DFT results

compound & symmetry & system & theory & remark & result & experiment \\
\hline
hcp Ge & - & (0001) face, 5.0 Å thin film & PW91 & doubtful: it includes the strain energy of another functional's geometry & surface energy 0.30 J/m² & Ge (Fd-3m): surface energy 1.06 J/m² ({111} implied) \\
AlBN2 & P3m1, No. 156 & neutral nitrogen vacancy (V_{N}) (next to 1 B), 36-atom simulation cell, -1% equibiaxial strain parallel to (0001) & DFT (PBEsol) & - & largest shift of a host atom 0.165 Å & - \\
hexagonal close-packed Ru & - & (0001) face, 17.2 Å thin film & r2SCAN+rVV10 & - & density of states within about 0.2 eV of the Fermi level 0.926 states/eV per atom & - \\
NiFe & - & slab cut parallel to the (110) plane, ~10 Å thick, outermost Fe replaced by Ru & WC & - & calculated band gap 0.00 eV & - \\
HfPt2Se5Te & Cm & - & r2SCAN+D3(BJ) & - & volume 23.7 Å³ per atom & - \\
InGaAlSb3 & P3m1, No. 156 & neutral antimony vacancy (V_{Sb}) (next to 1 Al and 3 In), 24 atoms per supercell & HSE06 hybrid DFT & doubtful & net spin moment of the cell 0.499 μB; largest spin moment on one atom 0.043 μB & - \\
Ti2TaAl3 & Pmmm, No. 47 & (110) face, 9.2 Å thin film & DFT (PBEsol) & - & work function 4.51 eV & - \\
cubic NbN & - & - & DFT (PBE) & doubtful & density of states within about 0.4 eV of the Fermi level 0.528 states/eV per atom & - \\
WSSe & - & two-dimensional crystal & rSCAN & - & calculated widest gap near the Fermi level 1.954 eV; calculated gap between filled and empty levels 1.954 eV & - \\
Ga4AlPAs4 & I-4m2, No. 119 & - & DFT (PBEsol) & - & energy of formation -0.35 eV per atom & - \\
CuAl3 & C2/m & - & DFT (PBEsol) & - & lattice constant a 9.008 Å; lattice constant b 2.787 Å; lattice constant c 4.772 Å; density 4.088 g/cm³; mean distance to the nearest neighbour 2.648 Å; β of the conventional cell 101.6 ° & - \\
zinc blende GaSb & - & - & DFT (PBE) & - & lattice constant a 6.215 Å; density 5.298 g/cm³; mean distance to the nearest neighbour 2.691 Å; mean distance from Sb to its 4 nearest neighbours 2.691 Å & a = 6.094 Å (cubic, 298 K), density 5.62 g/cm³ (298 K) \\
ScH2Cl & P6/mmm, No. 191 & (11-20) face, 5.4 Å thin film & DFT-LDA & - & electron affinity 4.43 eV & - \\
K3P & P6_3/mmc, No. 194 & (0001) face, 10.1 Å thin film & DFT (PBEsol) & - & electron affinity 1.85 eV & - \\
β-HgS & F-43m, No. 216 & - & DFT (PBE) & - & energy of formation -0.17 eV per atom & formation enthalpy -46.7 kJ/mol (298.15 K, critically selected value) \\
H4MgCdO4 & C2/m, No. 12 & - & vdW-DF-C09 & - & shear modulus (Hill average) 37.60 GPa; Young's modulus (Hill average) 94.51 GPa; highest zone-centre vibration of the computed cell 3553 cm⁻¹; Poisson's ratio (Hill average) 0.257 & - \\
Ni2InSb & Pmn2_1, No. 31 & (010) face, 12.2 Å thin film & DFT (PBEsol) & - & density of states within about 0.2 eV of the Fermi level 0.538 states/eV per atom & - \\
WMoTe4 & Pmn2_1, No. 31 & two-dimensional crystal, 1 layer thick & PBE+D3(BJ) & - & mean distance to the nearest neighbour 2.740 Å; height between the outermost atoms 4.170 Å; lattice constant a 3.437 Å; lattice constant b 6.282 Å & - \\
SnGe & P3m1, No. 156 & (11-20) face, 8.6 Å thick hydrogen-passivated film & DFT (PBE) & - & electron affinity 3.72 eV & - \\
Co & Fd-3m & (111) surface, 9.4 Å film & DFT (PBEsol) & - & net moment 1.71 μB per atom & - \\
rock-salt TaC & Fm-3m & (001) surface, 11.2 Å film & MACE-MPA-0 (machine-learned potential) & - & surface energy 1.92 J/m² & TaC (phase not stated): mean surface energy 1.29 J/m² (1373 K) \\
HfZrMo2C4 & C2/m, No. 12 & (010) face, 4.7 Å thin film & DFT (PBEsol) & - & surface energy 3.13 J/m² & - \\
CdHgTe2 & P3m1 & (11-20) surface, 9.4 Å film & DFT (PBE) & - & mean distance to the nearest neighbour 2.806 Å; distance between the film's outermost nuclei 7.444 Å; shortest distance between two atoms 2.781 Å & - \\
In4GaP2Sb3 & Cm, No. 8 & - & DFT (PBEsol) & - & energy of mixing from In5P2Sb3 and Ga5P2Sb3 in the Imm2 structure 18.40 meV/atom & - \\